{"formula": "Hf9N10", "sg": "C2/m", "case": "interstitial He", "xc": "r2SCAN meta-GGA", "binding energy of one added He atom [eV]": -0.73, "volume that one added He atom takes up [Å³]": 1.7, "change of the cell's net moment with one He atom added [μB]": 0.00}
{"formula": "MnIn23As8Se23Br", "sg": "Cm", "xc": "r2SCAN+rVV10", "density [g/cm³]": 5.29, "energy above competing phases [meV/atom]": 42, "cohesive energy [eV/atom]": 3.28, "states at Fermi level [per eV per atom]": 0.00}
{"formula": "CuCdGeO4", "sg": "P4122", "xc": "r2SCANh", "calculated band gap [eV]": 2.1}
{"formula": "Ba4CrGeS8", "sg": "Pmc21", "xc": "r2SCAN meta-GGA", "formation energy [eV/atom]": -1.7}
{"formula": "Li2PbZn3O6", "sg": "P31m", "xc": "r2SCAN+rVV10", "formation energy [eV/atom]": -1.6}
{"formula": "Zr2VSi2", "sg": "P4/mbm", "xc": "r2SCAN meta-GGA", "volume [Å³/atom]": 17}
{"formula": "cesium bismuth telluride CsBiTe2", "sg": "P-3m1", "xc": "HSE06 hybrid DFT", "calculated least direct gap [eV]": 1.80, "calculated band gap with spin-orbit coupling [eV]": 0.74}
{"formula": "Ba3CaSn2RuO10", "sg": "P-1", "case": "(001) slab", "xc": "r2SCAN meta-GGA", "adsorption energy of whole H2O in r2SCAN [eV]": -1.36}
{"formula": "magnesium selenite", "sg": "C2/c", "xc": "r2SCAN meta-GGA", "bulk modulus [GPa]": 48}
{"formula": "cubic lutetium oxide", "xc": "an estimate of Ce³⁺'s light (r2SCAN+U ΔSCF and a learned potential's force constants, scaled to measurement)", "estimated energy of Ce³⁺'s 5d-4f emission [eV]": 2.07}
{"formula": "Hf3Ni2Ge3", "sg": "Cmcm", "case": "(010) surface", "xc": "RPBE", "adsorption energy of whole N2 in RPBE [eV]": -0.85}
{"formula": "indium tellurate", "sg": "P321", "case": "(10-11) slab", "xc": "r2SCAN+rVV10", "remark": "may be polar", "surface energy [J/m2]": 1.5}
{"formula": "intermetallic TiPd12", "sg": "Im-3", "case": "(310) slab", "xc": "r2SCAN meta-GGA", "surface energy [J/m2]": 1.6}
{"formula": "Sc2GeSe4", "sg": "Fd-3m", "xc": "r2SCAN+rVV10", "density [g/cm³]": 4.46, "energy above competing phases [meV/atom]": 88, "cohesive energy [eV/atom]": 4.72}
{"formula": "chalcopyrite CuBS2", "xc": "an optimally tuned hybrid (PBE-based, with a spin-orbit correction)", "calculated excess of the least direct gap over the band gap, by the optimally tuned hybrid [eV]": 0.00}
{"formula": "Na2Zr6O6N3", "sg": "P-31m", "xc": "r2SCAN meta-GGA", "volume [Å³/atom]": 13}
{"formula": "barium hafnium titanium oxide Ba2HfTiO6", "sg": "Fm-3m", "lab value": "BaHf0.5Ti0.5O3 (alloy, amorphous): optical gap = 4.6 eV (film, direct allowed transition fit, spectroscopic ellipsometry)", "xc": "HSE06 hybrid DFT", "calculated band gap [eV]": 4.0}
{"formula": "intermetallic MgCu", "sg": "P63/mmc", "case": "face: (0 0 1)", "xc": "r2SCAN meta-GGA", "mean surface energy of the equilibrium shape [J/m²]": 1.21, "share of the equilibrium shape on its main form of face [%]": 24, "flatness of the equilibrium shape": 1.01, "elongation of the equilibrium shape": 1, "sphericity of the equilibrium shape": 0.98, "formation energy of a 5 nm particle [eV per atom]": 0.059}
{"formula": "intermetallic HfBe2", "sg": "P6/mmm", "xc": "r2SCAN+rVV10", "calculated band gap [eV]": 0.0}
{"formula": "nickel vanadium oxide Ni6V2O9", "sg": "P-31m", "case": "(2-1-12) slab", "xc": "r2SCAN meta-GGA", "ionization potential [eV]": 3.7}
{"formula": "LaZnSbO", "sg": "P4/nmm", "case": "(102) slab", "xc": "r2SCAN meta-GGA", "adsorption energy of whole H2 in r2SCAN [eV]": -0.09}
{"formula": "CuAlTeS", "sg": "Pmc21", "case": "H_i", "xc": "r2SCAN, against HSE06's band edges", "defect's donor level, below the conduction-band bottom [eV]": 1.03, "defect's acceptor level, above the valence-band top [eV]": 0.33, "defect's deepest level, from the nearer band edge [eV]": 0.33, "formation energy of interstitial H⁺ at the valence-band top [eV]": 1.64}
{"formula": "Ba3Bi2O8", "sg": "R-3m", "case": "temperature: 800, phases: crystal", "xc": "r2SCAN meta-GGA", "volume of the crystal at 800 K, by ab initio dynamics [Å³ per atom]": 19.08}
{"formula": "zirconium palladium germanide Zr5PdGe2", "sg": "Cmcm", "case": "(001) slab", "xc": "r2SCAN meta-GGA", "work function [eV]": 3.4}
{"formula": "B5CN4", "sg": "Pmma", "case": "(103) slab", "xc": "r2SCAN meta-GGA", "work function [eV]": 4.5}
{"formula": "Li2Ag8Pb5Mg5S20", "sg": "I-4", "case": "(120) slab", "xc": "r2SCAN+rVV10", "ionization potential [eV]": 5.5}
{"formula": "Ba2CeO4", "sg": "Pbam", "case": "ion: Cu, by: interstitial, directions: 1", "xc": "a search for hops corrected in HSE06 (with a learned potential, which alone relaxed some or all structures)", "migration barrier for interstitial Cu along the easiest path, by HSE06 [eV]": 0.84}
{"formula": "yttrium barium copper oxide", "sg": "Pmmm", "lab value": "bulk modulus = 106 GPa (powder, 0 K, ultrasonic pulse-echo)", "xc": "r2SCAN meta-GGA", "bulk modulus [GPa]": 126}
{"formula": "strontium zinc oxide Sr2ZnO3", "sg": "C2/c", "xc": "r2SCAN meta-GGA", "formation energy [eV/atom]": -2.5}
{"formula": "LiCuP2O6", "sg": "C2/c", "xc": "HSE06 hybrid DFT", "calculated least direct gap [eV]": 3.93}
{"formula": "hafnium silicon telluride", "sg": "P-3m1", "xc": "r2SCAN+D4", "calculated band gap [eV]": 0.0}
{"formula": "MgTi2ON2", "sg": "P4/nmm", "xc": "r2SCAN meta-GGA", "formation energy [eV/atom]": -2.2}